Tl2ScInTe4 in #121 | r2SCAN+rVV10 | V/N: 33 Å^3/atom
BaSn2O2(OH)2 in #11 | r2SCAN+rVV10 | V/N: 16 Å^3/atom [lab value: BaSn2O2(OH)2 (P21): volume = 16.62 Å³/atom (diffraction)]
K2CaHfSe4 in P2/m | r2SCAN+rVV10 | V/N: 27 Å^3/atom
Ni3In2 in #51 | DFT (r2SCAN) | V/N: 15 Å^3/atom
Li8Au2S5 in #87 | DFT (r2SCAN) | V/N: 17 Å^3/atom
CrSi in #198 | DFT (r2SCAN) | V/N: 12 Å^3/atom [lab value: volume = 12.33 Å³/atom (diffraction)]
Lu3CuSiS7 in #173 | r2SCANh | V/N: 19 Å^3/atom
Mg5O4F2 in #164 | vdW-DF3-opt2 | V/N: 10 Å^3/atom
2H-AgNiO2 in P63/mmc | r2SCAN+rVV10 | V/N: 11 Å^3/atom [lab value: AgNiO2 (R-3m): volume = 11.45 Å³/atom (diffraction)]
Cs4KBr5 in #119 | r2SCAN+rVV10 | V/N: 40 Å^3/atom
SrCaHf2O6 in #44 | r2SCAN0 | V/N: 13 Å^3/atom
orthorhombic CsPbCl3 in #62 | DFT (r2SCAN) | V/N: 36 Å^3/atom [lab value: CsPbCl3 (Pm-3m): volume = 35.22 Å³/atom (diffraction)]
ScPd2Cd in Fm-3m | DFT (r2SCAN) | V/N: 17 Å^3/atom
BaZrWO6 in #182 | DFT (r2SCAN) | V/N: 16 Å^3/atom
La2CoO2Se2 in #137 | DFT (r2SCAN) | V/N: 20 Å^3/atom
Li5AsSe4 in P21/m | DFT (r2SCAN) | V/N: 20 Å^3/atom
BaMnO2 in Cmcm | r2SCAN+rVV10 | V/N: 16 Å^3/atom
UOTe in #129 | r2SCAN+rVV10 | V/N: 20 Å^3/atom [lab value: volume = 20.12 Å³/atom (diffraction)]
Li2CaSiO4 in I-42m | DFT (r2SCAN) | V/N: 10 Å^3/atom [lab value: volume = 10.33 Å³/atom (diffraction)]
BaSnP2S6 in P21 | r2SCAN+rVV10 | V/N: 25 Å^3/atom
Mn3VO6 in #146 | r2SCAN+U | V/N: 10 Å^3/atom
K3MoF6 in Fm-3m | DFT (r2SCAN) | V/N: 18 Å^3/atom
LiSrAs in #62 | DFT-PBE | V/N: 23 Å^3/atom [lab value: volume = 23.13 Å³/atom (295 K, diffraction)]
CaCd2Sb2 in #164 | DFT-PBE | V/N: 30 Å^3/atom [lab value: volume = 28.44 Å³/atom (diffraction)]
Ge2AsS2 in R3m | DFT-PBE | V/N: 22 Å^3/atom
CsNiSn2O6 in C2/m | DFT (r2SCAN) | V/N: 18 Å^3/atom
LaAuSn in #62 | DFT (r2SCAN) | V/N: 26 Å^3/atom
Y2CoGa8 in #123 | DFT (r2SCAN) | V/N: 18 Å^3/atom
CaBe(CO3)F2 in Pma2 | DFT (r2SCAN) | V/N: 13 Å^3/atom
TaOsAs in #216 | DFT-PBE | V/N: 18 Å^3/atom
NiCuAl in P-3m1 | DFT (r2SCAN) | V/N: 12 Å^3/atom
Cr2S2Cl in Pnma | DFT (r2SCAN) | V/N: 19 Å^3/atom